Computed values

Q: What does r2SCAN meta-GGA give for Cd2Hg3Te6Zn (P3m1) (P3m1 configuration, 10% heteroatomic pairs)?
A: The heat of formation is -0.4 eV atom⁻¹.

Task: estimate the r2SCAN meta-GGA result for HgPbS2 (R-3m) (6 GPa).
Answer: V/N 22 Å³ per atom

Measurements on ZrC (Fm-3m) find a shear modulus of 166 GPa (isotropic average), a Young's modulus of 407 GPa (cubic, polycrystal, 293 K), a C11 of 472 GPa (cubic, single crystal, 298 K), a C12 of 100 GPa (roughly, at room temperature, from phonon dispersion curves), a C44 of 159.3 GPa (cubic, single crystal, 298 K) and a Poisson's ratio of 0.19 (298 K).
Q: What does PET-OMat-S (machine-learned potential) give for rocksalt zirconium monocarbide?
A: The polycrystalline shear modulus in the Voigt-Reuss-Hill approximation is 155.7 GPa, the Hill Young's modulus EH is 377.1 GPa, the single-crystal elastic constant C11 is 448.6 GPa, the single-crystal elastic constant C12 is 102.3 GPa, the single-crystal elastic constant C44 is 145.0 GPa and the Voigt-Reuss-Hill Poisson ratio ν_VRH is 0.211.

Task: estimate the r2SCAN meta-GGA result for O6TiZr2 (I4/mmm).
Answer: V/N 10 Å³ per atom

Task: estimate the DFT (PBE) result for Al3Mg (Cmmm).
Answer: V/N 18 Å³ per atom

When TiSe2 (P-3m1) is measured, the plasma energy is 0.992 eV (single crystal, in the basal plane, 300 K, Drude-Lorentz fit to infrared reflectance).
Task: estimate the PBE+D3(BJ) result for 1T-TiSe2 (P-3m1).
Answer: DOS within ~0.2 eV of EF 0.317 states/eV per atom, avg. Fermi velocity vF 4.190 10⁵ m/s, Drude plasma energy ħω_p averaged over directions 2.805 eV, basal-plane Drude plasma energy ħω_p 3.095 eV, (ρλ)_avg over directions 30.41 10⁻¹⁶ Ω m² and product of resistivity and electron mean free path in the ab plane 25.13 10⁻¹⁶ Ω m²

Task: estimate the LDA (VWN) result for TaRuAlCo (Pmmm) (on the lattice of TaRuIrCo).
Answer: DOS within ~0.2 eV of EF 0.918 states/eV per atom, avg. Fermi velocity vF 3.051 10⁵ m/s and largest atomic spin magnetic moment 0.000 μ_B

Task: estimate the PBE+D3(BJ) result for Cs2I3Rb (I4/mmm) (under uniaxial strain of +1.5% in the [001] direction).
Answer: computed direct band gap 3.905 eV